First-principles data

crystal & space group & experiment & theory & remark & result \\
\hline
BaCa$_3$Se$_4$ & P$\bar{3}$m1 & - & PBE & - & mass per unit volume 4.14 g/cc; energy relative to the most stable decomposition products 35 meV/atom; cohesion energy 4.27 eV atom⁻¹ \\
Ge$_2$SiO$_6$ & C2 & - & r2SCAN & - & high-frequency dielectric constant ε$_∞$ (r2SCAN) 2.73 \\
K$_2$Be(CO$_3$)$_2$ & C2/c & - & r2SCAN+rVV10 & - & bulk modulus 43 GPa \\
Cs$_2$ZnFeO$_4$ & I$\bar{4}$ & - & r2SCAN+U & - & net magnetic moment μ 0.50 μ_B/atom \\
K4V7SbO20 & Pc & - & r2SCAN+U & the magnetic order is undecided & largest atomic magnetic moment 1.46 μ_B; spontaneous magnetization 0.10 T \\
Ag2CO3 & P3 & Ag2CO3 (P21/m): volume = 12.57 Å³/atom (diffraction) & PBE+D3 & - & volume 13.1 Å³/atom \\
V$_3$AsN & Cmcm & - & PBE & - & volume 12.0 Å³/atom \\
LuPdBe & P6$_3$/mmc & - & r2SCAN & - & mass per unit volume 9.38 g/cc; energy relative to the most stable decomposition products 118 meV/atom; cohesion energy 4.64 eV atom⁻¹; density of states at the Fermi level 0.57 per eV per atom \\